According to MS2, LiF has a V/N of 7.9 Å3/atom. Measurements on it find a volume of 8.17 Å³/atom (diffraction).
At the rVV10 level, Cu4YBa2O8 in Cmmm shows a μ_spin(Cu) of 0.00 Bohr magnetons.
According to HSE06+D3, cubic SnTe has an elastic constant C33 of 160 GPa, an elastic constant C44 of 20.5 GPa and an elastic constant C66 of 20.5 GPa. In experiments on it, the C44 is 9.7 GPa (single crystal).
According to LDA, Sn3HgCs2Se8 in P2_12_12_1 has a V/N of 30.7 Å3/atom. Experiment gives it a volume of 33.20 Å³/atom (293 K, diffraction).
At the QSGW with the vertex level, GaP (on the r2SCAN structure) shows a calculated lowest direct bandgap of 2.90 eV. Experiment gives it a smallest direct gap of 2.78 eV (zincblende, 300 K).
At the r2SCANh level, FeSi-type RuGe shows a calculated Eg of 0.60 eV. In experiments on RuGe (P213), the band gap is 0.15 eV (B20 cubic, ceramic, electrical resistivity).
At the G0W0 and the Bethe-Salpeter equation, for the lowest exciton, which may be dark or indirect level, β-Ga2O3 (on the r2SCAN structure) (remark: estimated for the indirect exciton, with the direct one at 4.70 eV) shows a calculated optical band gap energy of 4.60 eV. Measurements on it find a band gap of 4.85 eV (β).
According to LAK, Cd4As2I3 in Pa-3 has a calculated Eg of 1.68 eV.
According to optB86b-vdW, zincblende BN (remark: without LO-TO splitting) has an ω_max(Γ) of 1031 cm⁻¹. As measured, it has a highest zone-centre phonon of 1055 cm⁻¹ (zinc blende, UV Raman).
At the vdW-DF3-opt2 level, Al5Er3O12 garnet shows a unit cell dimension a of 11.969 Å. Measurements on it find a = 11.962 Å (garnet).
According to vdW-DF2, WAg2O4 in Pnn2 has a V/N of 15.3 Å3/atom.
At the RPBE level, FeKO2 in Pbca shows a heat of formation of -1.44 eV per atom. Experimentally, it has a formation enthalpy of -691 kJ/mol (298 K, thermochemical tables).